With SevenNet-l3i5 (machine-learned potential), we obtain for AgO₈Ta₃ [No. 59] a softest optical mode frequency at q = 0 (negative if unstable) of 40.77 cm-1.
With DFT (PBE), we obtain for Ba3BAsO3 [P63/mmc] (remark: doubtful) an orientationally averaged effective hole mass (harmonic average) of 0.726 mₑ.
With EAM (force field), we obtain for Ni₃Pd [No. 187] a softest optical mode frequency at q = 0 (negative if unstable) of 66.94 cm-1.
Calculations on La₂O₄Pd [No. 64] with DFT (PBE) yield a volume per atom of 15.3 Å3/atom. In the lab, La2O4Pd (I4/mmm) shows a volume of 14.82 Å³/atom (diffraction).
With DFT (PBEsol), we obtain for CuSnTi [No. 186] (+1.5% shear deformation between [11̄00] and [112̄0]) a DOS within ~0.2 eV of E_F of 0.517 states/eV per atom, a strain energy E_s of 0.686 meV atom⁻¹ and a shear stress τ of 0.888 GPa.
With RPBE, we obtain for CdHgMg₂Se₄ [No. 25] an orientationally averaged effective hole mass (harmonic average) of 0.303 mₑ.
With HSE06 hybrid DFT, we obtain for Al₅As₂P₃ [No. 160] a calculated VBM–CBM gap of 2.07 eV.
With PBE+D3(BJ), we obtain for MoSSe [No. 156] a unit cell dimension a of 3.210 Å, a c-axis lattice parameter of 24.75 Å, a theoretical density of 6.225 g cm⁻³ and a mean nearest-neighbour distance of 2.453 Å. As measured, MoSSe (P3m1) has a = 3.25 Å (film, 1 layer, 13 K, STM height profile).